First-principles data

Q: What does PBE give for LiNbO3-type ZnSnO3 [R3c]?
A: The unit cell dimension a is 5.339 Å, the cell parameter along the c axis is 14.20 Å, the calculated density is 6.596 g/cc, the average distance from each atom to its closest neighbor is 2.029 Å and the shortest interatomic distance is 2.018 Å.
When it is measured, a = 5.262, c = 14.003 Å (powder).

Task: estimate the PBE result for IrCuAl₄ [No. 97].
Answer: unit cell dimension a 6.083 Å and cell parameter along the c axis 5.012 Å

Task: estimate the PBEsol result for Ag₂InGaO₄ [No. 10].
Answer: unit cell dimension a 5.450 Å, length of lattice vector b 3.130 Å and cell parameter along the c axis 6.483 Å

Q: What does PBE give for ordered Sn₀.₅Si₀.₅C [No. 160]?
A: The unit cell dimension a is 3.348 Å, the cell parameter along the c axis is 16.51 Å, the calculated density is 5.309 g/cc, the average distance from each atom to its closest neighbor is 1.961 Å and the average bond length from C to its 4 closest atoms is 2.058 Å.

Q: What does PBEsol give for a gold-for-ruthenium substitution in Ru₂NiAl₃ [No. 65] (under +0.75% of biaxial strain in the (001) plane, 12.5% Au)?
A: The unit cell dimension a is 4.130 Å, the length of lattice vector b is 12.43 Å, the cell parameter along the c axis is 3.006 Å, the ⟨dNN⟩ (dopant site, 14-fold coordination) is 2.764 Å and the relative change in volume per atom is 0.088 %.

Task: estimate the r2SCAN result for a hydrogen-for-oxygen substitution (next to 2 Ir and 1 Ti) in TiIrO₄ [No. 65] (1 in 16).
Answer: unit cell dimension a 6.458 Å, length of lattice vector b 6.494 Å, cell parameter along the c axis 3.020 Å, ⟨dNN⟩ (dopant site, 3-fold coordination) 1.944 Å and relative change in volume per atom -0.409 %

Q: What does r2SCAN give for Al₃As₂Sb [No. 44]?
A: The unit cell dimension a is 4.130 Å, the length of lattice vector b is 12.39 Å, the cell parameter along the c axis is 5.841 Å, the calculated density is 3.915 g/cc, the average distance from each atom to its closest neighbor is 2.492 Å and the average bond length from Al to its 4 closest atoms is 2.532 Å.

Task: estimate the PBE result for N substituting for O (next to 3 In and 1 Zn) in InGaZnO4 [R3m] (1 in 16).
Answer: unit cell dimension a 3.354 Å, cell parameter along the c axis 26.25 Å, ⟨dNN⟩ (dopant site, 4-fold coordination) 2.157 Å and relative change in volume per atom 0.390 %